Within PET-OMAD-S (machine-learned potential), Ti3AlC [Pm-3m] (-0.75% biaxial strain in the (001) plane) is found to have a volume per atom of 14 Å³/atom.

CaPb3S4 [Pm-3m] was studied in PBEsol, where its theoretical bandgap equals 0.2 eV.

c-boron phosphide was studied in PBEsol, where its polycrystalline longitudinal sound velocity equals 11.36 km s⁻¹, its transverse elastic wave velocity in the polycrystal equals 7.378 km s⁻¹ and its elastic-constant Debye temperature T_D equals 1066 K. In the lab, it shows a Debye temperature of 975 K (adamantine, single crystal).

Within GFN1-xTB (tight binding), Ge3 Si1 [#115] (+3% biaxial strain in (001), no Poisson relaxation) is found to have an E_strain of 19.81 meV/atom and an average in-plane stress (σ_xx + σ_yy)/2 (tensile > 0) of 4.079 GPa.

Within PET-OMat-S+D3(BJ) (machine-learned potential), N2 Sc1 Y1 [#115] (constrained to the YGaN2 lattice) is found to have an isotropic shear modulus μ (Hill approximation) of 19.49 GPa, an E_VRH of 56.28 GPa, an elastic modulus C11 of 231.8 GPa, an elastic modulus C12 of 140.9 GPa, an elastic modulus C13 of 174.1 GPa and an elastic modulus C33 of 167.0 GPa.

D022 titanium trialuminide (+1.6% uniaxial deformation along [001], cell otherwise fixed) was studied in PBE, where its electronic density of states near the Fermi level (within about 0.2 eV) equals 0.426 states/eV per atom, its mean Fermi speed equals 4.739 10⁵ m/s, its E_strain equals 2.575 meV/atom and its σ (uniaxial, tension positive) equals 3.381 GPa.

antifluorite lithium oxide (under biaxial strain of -1.2% in the (111) plane) was studied in r2SCAN, where its volume per atom equals 8 Å³/atom. In experiments on unstrained Li2O (Fm-3m), the volume is 8.19 Å³/atom (diffraction).

Within PBEsol, TaNbC2 [P4/mmm] (1 + 1 superlattice) is found to have an electronic density of states near the Fermi level (within about 0.4 eV) of 0.333 states/eV per atom, an isotropic shear modulus μ (Hill approximation) of 209.2 GPa, an E_VRH of 519.0 GPa, an orientationally averaged unscreened plasma frequency of 7.780 eV, a ħω_p,ab of 7.748 eV and a c-axis unscreened plasma energy of 7.845 eV.

Within PET-OMAD-S (machine-learned potential), B1 yttrium monosulfide is found to have a volume per atom of 20 Å³/atom. Measurements on it find a volume of 20.65 Å³/atom (diffraction).

Within LDA, C3 N1 Zr4 [#221] is found to have a ΔE_f of -1.3 eV atom⁻¹.

Within PBEsol, WMoC [I-4m2] is found to have an elastic modulus C33 of 526.6 GPa, an elastic modulus C44 of 161.6 GPa, an orientationally averaged unscreened plasma frequency of 4.780 eV, a ħω_p,ab of 4.925 eV, a c-axis unscreened plasma energy of 4.476 eV and a mean ρ_0 × λ over crystal directions of 11.50 10⁻¹⁶ Ω m².

Within PW91, Al1 Ga2 Sb3 [#119] is found to have an electron band mass of 0.03 mₑ.

Within PBEsol, nitratine (sodium nitrate) is found to have a bulk modulus B of 29 GPa. Experimentally, it has a bulk modulus of 26.2 GPa.

Within PET-OMAD-S (machine-learned potential), Ga2PSb [I-42d] is found to have a volume per atom of 24 Å³/atom.

Ca2 N2 Zn1 [#139] was studied in GW (G₀W₀@PBE), where its theoretical smallest direct gap equals 1.972 eV. As measured, it has a smallest direct gap of 1.9 eV (crystalline Ca2 N2 Zn1, powder).

rock-salt cesium fluoride [#225] (pressurized to 1 GPa) was studied in PET-OMAD-S (machine-learned potential), where its bulk modulus B equals 29 GPa. Experiment gives CsF (NaCl structure, Fm-3m) at ambient pressure a bulk modulus of 23.5 GPa (298 K, adiabatic).